Computed values

Task: estimate the HSE06 result for TiGeMoO6 (P-31c, No. 163).
Answer: computed least direct gap 1.58 eV

Q: What does HSE06 give for CsRb4CuSb2 (R-3m, No. 166)?
A: The computed least direct gap is 1.84 eV, the computed band gap with spin-orbit coupling is 1.40 eV and the computed least direct gap with spin-orbit coupling is 1.70 eV.

Q: What does HSE06 give for CaTaO2N (P2_1/c, No. 14)?
A: The computed least direct gap is 2.41 eV, the computed band gap with spin-orbit coupling is 2.32 eV and the computed least direct gap with spin-orbit coupling is 2.32 eV.
As measured, CaTaO2N (alloy, Pnma) has a band gap of 2.44 eV. As measured, CaTaO2N (perovskite, Pnma) has an optical gap of 2.4 eV (powder, from absorption onset wavelength, diffuse reflectance).

Task: estimate the HSE06 result for Na2MnAuBr6 (P1, No. 1).
Answer: computed least direct gap 0.68 eV

Task: estimate the HSE06 result for ordered Mg0.5Zn0.5O (Pmc2_1, No. 26).
Answer: computed least direct gap 3.86 eV and computed band gap with spin-orbit coupling 3.86 eV
In experiments on Mg0.5Zn0.5O (alloy), the band gap is 4.5 eV (film). In experiments on Mg0.5Zn0.5O (alloy, P63mc), the band gap is 4.5 eV (film).

Q: What does HSE06 give for Sr4AsI5 (C2/m, No. 12)?
A: The computed least direct gap is 2.63 eV, the computed band gap with spin-orbit coupling is 2.56 eV and the computed least direct gap with spin-orbit coupling is 2.59 eV.

Q: What does HSE06 give for EuSbO2I (Cmcm)?
A: The computed least direct gap is 2.20 eV.

Task: estimate the HSE06 result for olivine FePO4.
Answer: computed least direct gap 3.87 eV

Task: estimate the HSE06 result for C6H8Cl4N4Pt (C2/c, No. 15).
Answer: computed least direct gap 3.25 eV, computed band gap with spin-orbit coupling 3.30 eV and computed least direct gap with spin-orbit coupling 3.30 eV

Q: What does HSE06 give for MnMoF5 (C2/c, No. 15)?
A: The computed least direct gap is 3.82 eV.

Q: What does r²SCAN give for TlCuHfSeS2 (Cmcm)?
A: The computed least direct gap is 0.84 eV and the computed band gap with spin-orbit coupling is 0.74 eV.

Task: estimate the HSE06 result for mullite-type Bi2Fe2Ga2O9.
Answer: computed least direct gap 3.18 eV and computed band gap with spin-orbit coupling 3.15 eV

Task: estimate the r2SCAN+U result for Ce3CI5 (P-1, No. 2).
Answer: computed least direct gap 0.42 eV and computed band gap with spin-orbit coupling 0.33 eV

Task: estimate the GW (G0W0 from r2SCAN) result for barite-type BaCrO4.
Answer: computed least direct gap 5.39 eV, quasiparticle weight at valence top 0.74, quasiparticle weight at conduction bottom 0.75, computed band gap with spin-orbit coupling 5.35 eV and computed least direct gap with spin-orbit coupling 5.39 eV
As measured, it has an optical gap of 2.63 eV (at an unstated temperature) and a band gap of 2.63 eV.

Q: What does HSE06 give for Sc(NH3)2Br3 (P-1, No. 2)?
A: The computed least direct gap is 4.60 eV and the computed band gap with spin-orbit coupling is 4.55 eV.

Task: estimate the HSE06 result for Gd3YFe4O12 (Pm, No. 6).
Answer: computed least direct gap 3.64 eV